DFT results

Q: What does r2SCAN+D4 give for Br4 Ge2 Te3 (P3̄m1)?
A: The net magnetic moment μ is 0.00 μB per atom.

Task: estimate the DFT (PBE) result for B4 Mo1 Ru4 Ta1 (P1).
Answer: mass density 10.72 g/cm^3, decomposition energy (negative if stable) 38 meV atom⁻¹, cohesive energy 7.04 eV/atom and density of states at the Fermi level 0.73 per eV per atom

Q: What does hybrid DFT (HSE06) give for titanite-type CaGe2O5 (C2/c)?
A: The computed band-gap energy is 4.73 eV.

Q: What does r2SCAN+rVV10 give for Cs2 Ni1 O2 (I4/mmm) (remark: or more)?
A: The electron effective mass in the heaviest direction is 50 m0 and the highest hole effective mass in any crystal direction is 50 m0.

Q: What does hybrid DFT (HSE06) give for Ac2SiO4Se (Pbcm)?
A: The computed minimum direct energy gap is 3.75 eV, the computed fundamental gap including spin–orbit effects is 3.71 eV, the mass density is 7.40 g/cm^3 and the decomposition energy (negative if stable) is -31 meV atom⁻¹.

Task: estimate the hybrid DFT (HSE06) result for Ta₂O₅ (tantalum(V) oxide) (C2/m).
Answer: computed minimum direct energy gap 4.63 eV
As measured, Ta2O5 (Amm2) has a band gap of 4.0 eV (powder, diffuse reflectance).

Q: What does DFT (r2SCAN) give for NaNdTiO4 (P4/nmm)?
A: The ε(0) is 22.9.

Task: estimate the DFT (r2SCAN) result for LaOBr (lanthanum oxide bromide) (P4/nmm).
Answer: formation enthalpy -3.29 eV/atom

Q: What does DFT (r2SCAN) give for As2 O11 Te3 (P1̄)?
A: The high-frequency dielectric constant is 3.92.

Q: What does DFT (r2SCAN) give for Ga4 Ge1 S4 (I4̄)?
A: The high-frequency dielectric constant is 7.04.

Task: estimate the hybrid DFT (HSE06) result for Li12 O14 P4 S2 (Cm).
Answer: computed band-gap energy 6.12 eV

Q: What does r2SCAN+rVV10 give for Ag2 F8 In1 Rh1 (Cm)?
A: The net magnetic moment μ is 0.00 μB per atom.

Q: What does DFT (PBEsol) give for Be1 Ca2 Ge2 O7 (P4̄2₁m)?
A: The formation enthalpy is -2.46 eV/atom.

Task: estimate the DFT (r2SCAN) result for Ba3In2I8 (C2).
Answer: ε_∞ (r2SCAN) 4.54

Q: What does DFT (r2SCAN) give for B2 Dy1 O6 Sc1 (C2)?
A: The high-frequency dielectric constant is 3.37, the frequency of the lowest Γ-point optical mode is 31 cm-1 and the maximum zone-center phonon frequency with LO-TO splitting is 1426 cm-1.

Q: What does hybrid DFT (HSE06) give for Al1 As1 O6 Sn1 (P312)?
A: The computed band-gap energy is 3.66 eV.